Simulation summary

According to r2SCAN meta-GGA, the Ru1 Si1 U1(112) surface (space group Pnma) has a vacuum work function of 3.56 eV.
At the r2SCAN meta-GGA level, lanthanum oxyselenide (space group P-3m1) shows a volume of 20.8 Å³/atom. As measured, it has a volume of 20.44 Å³/atom (diffraction).
At the r2SCAN meta-GGA level, Ag1 Co1 N2 Sr2 (space group Pmmm) shows a net magnetic moment μ of 0.00 μB per atom.
At the HSE06 hybrid DFT level, La2PbO (space group R-3m) (temperature: 300) (remark: without scattering by electrons; metallic, and in good metals electrons carry most of the heat; the lattice part leaves out scattering by electrons, so may be too high) shows a lattice thermal conductivity along the most conductive direction at 300 K from the Boltzmann transport equation with HSE06 of 2.62 W m⁻¹ K⁻¹, a directionally averaged lattice thermal conductivity κ_L of the isotopically pure crystal at 300 K from the HSE06 phonon BTE of 2.60 W m⁻¹ K⁻¹, a BTE-calculated a-axis lattice thermal conductivity κ_L at T = 300 K at the HSE06 level of 2.58 W m⁻¹ K⁻¹, a lattice contribution to the thermal conductivity along b at 300 K (Boltzmann transport, HSE06 hybrid functional) of 2.58 W m⁻¹ K⁻¹ and a lattice part of the thermal conductivity parallel to c at 300 K (Boltzmann transport theory, HSE06 hybrid DFT) of 2.62 W m⁻¹ K⁻¹.
At the r2SCAN meta-GGA level, Ge1 O8 Ti3 (space group I-42m) shows an ω_max(Γ) without LO-TO splitting of 808 cm^-1, a dominant Raman peak position (120–400 cm⁻¹ window) of 377 cm^-1, a scattering efficiency S of the strongest band at Raman shifts from 120 to 400 cm⁻¹ of 677.5 10⁻⁹ per cm and steradian, an area of the most intense Raman band in the 120–400 cm⁻¹ range as a percentage of the full-spectrum area of 29 % and a Raman efficiency summed over all non-longitudinal modes between 120 and 400 cm⁻¹ of 1452.7 10⁻⁹ per cm and steradian.
At the r2SCAN meta-GGA level, C3 Cr2 Ta2 (space group C2/m) shows a largest atomic magnetic moment of 1.32 μB, a magnetization of 0.00 T, a magnitude of the spin polarisation P at the Fermi energy of 0.00 % and an energy gain of the FM state over the most stable alternative spin configuration of -55 meV per magnetic atom.
According to r2SCAN meta-GGA, the B2 Ni1 W2(010) surface (space group Immm) (without spin polarization) has a surface energy γ of 3.28 J/m^2.
At the r2SCAN meta-GGA level, the (13-2) surface of BaW2O6 (space group C2/m) shows a surface energy γ of 0.68 J/m^2.
According to r²SCAN0, Ag2 F6 Ga1 Na1 (space group P21/c) has a volume of 12.8 Å³/atom.
According to DFT-LDA, alpha-WB (space group I41/amd) has a rigidity modulus of 223 GPa and a modulus of elasticity in tension of 558 GPa. In experiments on WB (β, orthorhombic Bf CrB-type, Cmcm), the Young's modulus is 608 GPa.
At the r²SCAN+rVV10 level, the (11-20) surface of Bi2GeS4 (space group R3m) shows a surface energy γ of 0.52 J/m^2.
According to phonons alone in r²SCAN, at 300 K, trinickel disulphide (space group R32) has a r2SCAN electron mean free path at 300 K of 10.8 nm.